{"formula": "Cu₂HfP₂", "sg": "P3̄m1, no. 164", "xc": "BEEF-vdW", "volume per atom [Å³ per atom]": 16}
{"formula": "NaRhSSe", "sg": "R3m, no. 160", "xc": "r2SCAN", "volume per atom [Å³ per atom]": 19}
{"formula": "BaSr₂ZrAl₂O₉", "sg": "P3̄m1, no. 164", "xc": "PBEsol", "volume per atom [Å³ per atom]": 12}
{"formula": "ScInAl2N4", "sg": "P-4m2", "case": "+2.4% biaxial strain in the (001) plane", "xc": "PBEsol", "volume per atom [Å³ per atom]": 13}
{"formula": "Y₃Pd₂Al", "sg": "P4/mmm, no. 123", "xc": "PET-OMat-S (machine-learned potential)", "volume per atom [Å³ per atom]": 22}
{"formula": "ZrPdSn", "sg": "P6₃mc, no. 186", "experiment": "ZrPdSn (F-43m): volume = 21.05 Å³/atom (diffraction)", "xc": "MACE-MPA-0 (machine-learned potential)", "volume per atom [Å³ per atom]": 20}
{"formula": "AlCu", "sg": "P6/mmm", "case": "+1.2% uniaxial strain along [1-100]", "experiment": "unstrained AlCu (C2/m): volume = 14.03 Å³/atom (diffraction)", "xc": "EAM (force field)", "volume per atom [Å³ per atom]": 15}
{"formula": "In2GaP3", "sg": "I-4m2", "case": "at 8 GPa", "xc": "LDA", "volume per atom [Å³ per atom]": 21}
{"formula": "In2CF2", "sg": "P-3m1", "xc": "rVV10", "volume per atom [Å³ per atom]": 14}
{"formula": "La₂CdPbO₄Br₂", "sg": "Amm2, no. 38", "xc": "MACE-MPA-0 (machine-learned potential)", "volume per atom [Å³ per atom]": 23}
{"formula": "ZrSe₃", "sg": "P2₁/m, no. 11", "case": "+2% uniaxial strain parallel to [010]", "experiment": "unstrained ZrSe3 (P21/m): volume = 23.74 Å³/atom (diffraction)", "xc": "optPBE-vdW", "volume per atom [Å³ per atom]": 25}
{"formula": "Zr3S2SeTe3", "sg": "R3", "xc": "r2SCAN+rVV10", "volume per atom [Å³ per atom]": 27}